First-principles data

Sr<sub>3</sub>Pd<sub>2</sub>Ge<sub>4</sub>, (110)-oriented slab, thickness ≈ 8 Å, indices referred to the ordered cell by DFT (PBEsol) -> work function Φ 3.46 eV
B2 Ce1 Co3 (P6/mmm), substitutional nickel impurity at the cobalt site (Ni_Co), site fraction 1/18 by DFT (PBEsol) -> density of states within about 0.4 eV of the Fermi energy 0.789 states/eV per atom
LaSn, (001)-oriented slab, approx. thickness 13 Å, Ba instead of the outermost La by vdW-DF3-opt1 -> density of states within about 0.2 eV of the Fermi energy 0.910 states/eV per atom
Zr<sub>2</sub>TiPt<sub>2</sub>Ni (P2<sub>1</sub>/m) by BEEF-vdW -> density of states within about 0.4 eV of the Fermi energy 0.811 states/eV per atom
CaAu<sub>2</sub>GaGe (P4/nmm) by r2SCAN meta-GGA -> mean atomic volume 20.3 Å³/atom
K₂CeAg₂S₄ (C2/m) by PET-OMat-S (machine-learned potential) -> Debye temperature derived from elastic moduli 229.1 K
Fe<sub>6</sub>SiGe (P4/mmm) by MS2 (remark: doubtful: the cells may be in different spin or electronic states, so their differences needn't come from the stated change) -> density of states within about 0.4 eV of the Fermi energy 0.784 states/eV per atom, degree of spin polarisation around E<sub>F</sub> 55.77 %, ΔE<sub>mix</sub> vs. Fm-3m Fe<sub>3</sub>Ge and Fm-3m Fe<sub>3</sub>Si 3.009 meV atom⁻¹
Fe<sub>3</sub>Ga (I4/mmm) by DFT (PBEsol) -> mean atomic volume 11.4 Å³/atom; vs experiment: Fe3Ga (Pm-3m): volume 12.67 Å³/atom (diffraction)